DFT results

AlPb2NbO6 [Pmm2]; MACE-MPA-0 (machine-learned potential); average volume per atom 13.0 A^3/atom
Co2FeAl [P4/mmm]; r2SCAN meta-GGA; mean Fermi speed 6.102 10⁵ m/s; largest atomic spin magnetic moment 2.980 Bohr magnetons; vs observed: CoFe0.5Al0.5 (Pm-3m): ordered moment 2.68 μB (film, 10 nm, for Fe, 300 K, XMCD sum rules)
Hf4C3N [Pm-3m]; LAK; calculated E_gap 0.00 eV
PrMnCo [Ima2], -1.2% biaxial strain in the (001) plane; DFT (PBE) (remark: doubtful); magnetization M 0.00 Bohr magnetons per atom